1. zinc-blende ZnO, 2 GPa: DFT (LDA) theoretical direct band gap 0.721 eV [measured: ZnO (zinc blende, F-43m) at ambient pressure: band gap 3.27 eV]
2. ordered In0.5Ga0.5N (P3m1), with the lattice vectors of InAlN2: GW (G0W0@PBE) theoretical direct band gap 1.146 eV [measured: In0.5Ga0.5N (alloy, wurtzite, P63mc): band gap 1.75 eV (film, 295 K, optical absorption)]
3. half-Heusler HfPdSn (F-43m): GW (G0W0@PBE) theoretical direct band gap 1.863 eV
4. rock-salt BaSe, -3% [111] uniaxial strain: GW (G0W0@PBE) theoretical direct band gap 3.196 eV [measured: unstrained BaSe (NaCl structure, Fm-3m): smallest direct gap 3.66 eV (2 K, at X)]
5. KO3Cl phase II (R3m), with the lattice vectors of KO3Br: HSE06@PBE theoretical direct band gap 6.840 eV [measured: unstrained KO3Cl (P21/m): band gap 8.0 eV (reflection and photoemission yield spectra)]
6. GaAlPSb (P3m1): HSE06@PBE theoretical direct band gap 0.839 eV
7. cubic perovskite KTaO3, 4 GPa: GW (G0W0@PBE) theoretical direct band gap 4.020 eV [measured: KTaO3 (Pm-3m) at ambient pressure: smallest direct gap 4.35 eV (single crystal, spectroscopic ellipsometry)]
8. GaB2As2Sb (I-4m2): HSE06@PBE theoretical direct band gap 0.905 eV